Computed values

Compound & Symmetry & Theory & Volume [Å³/atom] & lab value \\
\hline
trigonal Ag$_{3}$GaAl$_{5}$ & P3m1 & r²SCAN & 16.5 & - \\
cubic LiZrPtIn & F$\bar{4}$3m & r2SCAN+rVV10 & 17.1 & - \\
orthorhombic Cu$_{2}$BeSiSe$_{4}$ & Pmn2$_{1}$ & r²SCAN & 19.7 & - \\
tetragonal ZnGa$_{2}$SnP$_{4}$ & I$\bar{4}$ & HSE06+D3 & 20.8 & - \\
Tl2Hg4AlBr3Cl6 & P1 & HSEsol & 32.4 & - \\
monoclinic Li$_{3}$Ti$_{4}$PdPt$_{3}$In$_{3}$Sn & Cm & r2SCAN+rVV10 & 16.5 & - \\
monoclinic lutetium oxyhydride (LuHO) & P2$_{1}$/c & r²SCAN & 12.8 & - \\
monoclinic Cu$_{5}$S$_{2}$Cl$_{3}$ & Cm & r²SCAN & 18.8 & - \\
orthorhombic vanadium disilicide (VSi$_{2}$) & Fddd & r²SCAN & 12.5 & VSi2 (P6422): volume = 12.82 Å³/atom (diffraction) \\
cubic Au$_{4}$Be$_{3}$ & I$\bar{4}$3d & r²SCAN & 14.1 & - \\
tetragonal HgZnSe$_{2}$ & I$\bar{4}$2d & HSE06 & 26.1 & - \\
IrGe4 & P3121 & r²SCAN & 17.5 & - \\